Computed values

According to PET-OMat-S (machine-learned potential), tetragonal ordered Sc₀.₅Ga₀.₂₅Al₀.₂₅N [I4̄, No. 82] has a bulk modulus of 155 GPa.
At the GGA-PBEsol level, tetragonal CaY₂Au₃ [P4/mmm, No. 123] shows a bulk modulus of 76 GPa.
According to GGA-PBEsol, InAl2P2As [Imm2] has a bulk modulus of 75 GPa.
Experimentally, Ti (P63/mmc) has a bulk modulus of 108.4 GPa (α). According to GGA-PBEsol, hexagonal close-packed Ti has a bulk modulus of 119 GPa.
According to GGA-PBEsol, cubic Ca₂ZrMnO₆ [Fm3̄m, No. 225] (remark: not the ground state) has a bulk modulus of 184 GPa.
According to PET-OMat-S (machine-learned potential), trigonal ScKTe₂ [P3̄m1, No. 164] has a bulk modulus of 30 GPa.
At the GGA-PBEsol level, Cd2Hg3ZnS6 [Cm] shows a bulk modulus of 62 GPa.
At the GGA-PBEsol level, tetragonal MgSc₂In [P4/mmm, No. 123] shows a bulk modulus of 64 GPa.
According to SevenNet-l3i5 (machine-learned potential), rhombohedral ordered PbS₀.₆Se₀.₄ [R3̄m, No. 166] has a bulk modulus of 50 GPa.
At the GGA-PBEsol level, Nb8Ag3Pd [C2/m] shows a bulk modulus of 174 GPa.
According to HSE, rhombohedral Mg₂Pd₃In [R3̄m, No. 166] has a bulk modulus of 100 GPa.
According to HSE, trigonal Sn₂Pb₅Si [P3m1, No. 156] has a bulk modulus of 36 GPa.
At the MACE-MPA-0 (machine-learned potential) level, trigonal Fe₃MoAl₂ [P3m1, No. 156] shows a bulk modulus of 177 GPa.
At the MACE-MPA-0 (machine-learned potential) level, Na2CdSnSeS3 [P1] shows a bulk modulus of 28 GPa.
When VB2 (P6/mmm) is measured, the bulk modulus is 262 GPa (high-pressure X-ray diffraction). According to r²SCAN, rhombohedral VB₂ [R3̄m, No. 166] has a bulk modulus of 248 GPa.
At the GGA-PBEsol level, monoclinic Ga₂ZnSnN₄ [Pm, No. 6] shows a bulk modulus of 164 GPa.